First-principles data

In the lab, Ba3P3O10Cl (Pca21) shows a volume of 16.64 Å³/atom (293 K, diffraction). When Ba<sub>3</sub>P<sub>3</sub>O<sub>10</sub>Cl (space group Pca2<sub>1</sub>) is calculated with r2SCAN+D4, the volume is 16.5 Å3/atom.
Experimentally, Ba2YGaTe5 (Cmc21) has a volume of 34.73 Å³/atom (153 K, diffraction). We ran PBE0 on Ba<sub>2</sub>YGaTe<sub>5</sub> (space group Cmc2<sub>1</sub>) and found that its volume is 36.1 Å3/atom.
Measurements on WOF4 (C2/m) find a volume of 14.86 Å³/atom (diffraction). We ran SCAN on WOF<sub>4</sub> (space group P-1) and found that its volume is 14.4 Å3/atom.
In experiments on UO (Fm-3m), the volume is 14.89 Å³/atom (diffraction). When UO (space group Fm-3m) is calculated with PBEsol, the volume is 13.8 Å3/atom.
We ran optB88-vdW on L12 LiAl<sub>3</sub> and found that its volume is 16.4 Å3/atom.
Measurements on AgInO2 (R-3m) find a volume of 14.63 Å³/atom (diffraction). When delafossite AgInO<sub>2</sub> is calculated with optB88-vdW, the volume is 15.1 Å3/atom.
In experiments on MgSiO3 (R-3), the volume is 8.75 Å³/atom (diffraction). We ran PBEsol on akimotoite (MgSiO3) (space group R-3) and found that its volume is 8.8 Å3/atom.
When Nb3Pb (Pm-3n) is measured, the volume is 18.96 Å³/atom (diffraction). We ran PBE+D3 on A15 Nb<sub>3</sub>Pb and found that its volume is 18.7 Å3/atom.